Computed values

Calculations on Tl3TaS4 (I-43m) with DFT (r2SCAN) yield a modulus of elasticity in shear of 6 GPa and a Young's modulus E of 17 GPa.

Calculations on CoNa5O4F2 (P-1) with hybrid DFT (HSE06) yield a net magnetization of 0.00 μ_B/atom.

Calculations on MnNi2O4 (C2/m) with r²SCAN+U yield a maximum local magnetic moment of 2.81 μB, a saturation magnetization of 0.00 T and an energy of the lowest non-ferromagnetic order relative to the ferromagnetic state of -18.3 meV per magnetic atom.

Calculations on FeB-type titanium monosilicide with the RPA on formation and cohesion (on PBEsol's orbitals) yield a cohesive energy E_coh from ACFDT-RPA of 5.07 eV/atom.

Calculations on Mn3NaCs2P3 (P4/nmm) with r²SCAN+rVV10 yield a ρ of 4.25 g/cm^3, an energy above the convex hull of competing phases of 5 meV/atom and an E_coh of 3.32 eV/atom.

With DFT (r2SCAN), we obtain for Ru2ReB3 (I4_1md) a ρ of 11.35 g/cm^3, an energy above the convex hull of competing phases of 57 meV/atom, an E_coh of 6.76 eV/atom and a density of states at the Fermi energy of 0.35 per eV per atom.

Calculations on 4H-CrBaO3 with hybrid DFT (HSE06) yield a theoretical minimum direct energy gap of 0.39 eV.

Calculations on cesium magnesium bromide (P6_3/mmc) with r²SCAN+rVV10 yield a ρ of 4.14 g/cm^3, an energy above the convex hull of competing phases of -39 meV/atom and an E_coh of 3.32 eV/atom.

Calculations on Ir6Mn6W (I4/mmm) with DFT (r2SCAN) yield a theoretical bandgap energy of 0.00 eV.

With DFT (r2SCAN), we obtain for K2SnAs2S6 (P-3) an ε_elec from r2SCAN of 5.64.

With DFT-PBE, we obtain for Ru5Nb3 (Cmmm) (nonmagnetic calculation) a ρ of 10.55 g/cm^3, an E_coh of 7.06 eV/atom and a density of states at the Fermi energy of 0.65 per eV per atom.

With HSE06 with spin-orbit coupling, we obtain for Pb3Te2Se (Imm2) a theoretical bandgap energy of 0.24 eV.

With DFT (r2SCAN), we obtain for MgZn2-type Mn2Th a bulk elastic modulus of 61 GPa.

Calculations on lithium orthotantalate (Pmn2_1) with hybrid DFT (HSE06) yield a theoretical minimum direct energy gap of 7.24 eV. Measurements on Li3TaO4 (alloy, Fm-3m) find a smallest direct gap of 4.95 eV (diffuse reflectance).

With DFT (r2SCAN), we obtain for RuLi2Cs4P4 (P-42m) a net magnetization of 0.00 μ_B/atom.

With DFT (r2SCAN), we obtain for Pt3CuO4 (Pm-3n) a ρ of 12.82 g/cm^3, an energy above the convex hull of competing phases of 145 meV/atom, an E_coh of 4.48 eV/atom and a density of states at the Fermi energy of 0.44 per eV per atom.

Calculations on potassium vanadium trifluoride (P6_3/mmc) with r²SCAN+U yield a net magnetization of 0.00 μ_B/atom.

Calculations on IrCs3O5 (P4/mbm) with DFT (r2SCAN) yield a net magnetization of 0.22 μ_B/atom.

With hybrid DFT (HSE06), we obtain for SnCu2Cs2Se4 (C222) a cell volume per atom of 30.3 Å^3/atom.

Calculations on MnNiMg5O8 (Immm) with DFT-PBE yield a cell volume per atom of 9.8 Å^3/atom.

Calculations on SnCo4Mn3 (Im-3m) with DFT (r2SCAN) yield a maximum local magnetic moment of 3.23 μB, a saturation magnetization of 1.53 T, an absolute value of the spin polarization at EF of 94 % and an energy of the lowest non-ferromagnetic order relative to the ferromagnetic state of 94 meV per magnetic atom.

With DFT (r2SCAN), we obtain for SnNi2Lu2 (Cmmm) a cell volume per atom of 19.0 Å^3/atom.

With DFT (r2SCAN), we obtain for TaUN2 (P6_3/mmc) a ρ of 15.14 g/cm^3, an energy above the convex hull of competing phases of 282 meV/atom, an E_coh of 6.95 eV/atom and a density of states at the Fermi energy of 0.49 per eV per atom.

With DFT (r2SCAN), we obtain for CuB9N9I (P-6) a ρ of 2.91 g/cm^3, an energy above the convex hull of competing phases of 15 meV/atom and an E_coh of 6.45 eV/atom.

Calculations on Zr2MnFe3 (Pmna) with DFT (r2SCAN) yield a net magnetization of 1.18 μ_B/atom.

Calculations on Rh4Cu2P3 (I4/mmm) with DFT (r2SCAN) yield a ρ of 8.44 g/cm^3, an E_coh of 4.97 eV/atom and a density of states at the Fermi energy of 0.418 per eV per atom.

Calculations on IrCu2Li2O6 (C2/m) with DFT (r2SCAN) yield a net magnetization of 0.00 μ_B/atom.

Calculations on FeThLiH5 (Imm2) with hybrid DFT (HSE06) yield a theoretical minimum direct energy gap of 1.23 eV.

With DFT-PBE, we obtain for Ru3TaB (Pm-3m) a net magnetization of 0.00 μ_B/atom.

Calculations on ZnPt2W (P4/mmm) with DFT (r2SCAN) yield a net magnetization of 0.00 μ_B/atom.

Calculations on Th3Ge2 (P4/mbm) with DFT (r2SCAN) yield a modulus of elasticity in shear of 46 GPa and a Young's modulus E of 118 GPa.

With r²SCANh, we obtain for ZnFeCrO4 (Imma) a cell volume per atom of 10.4 Å^3/atom.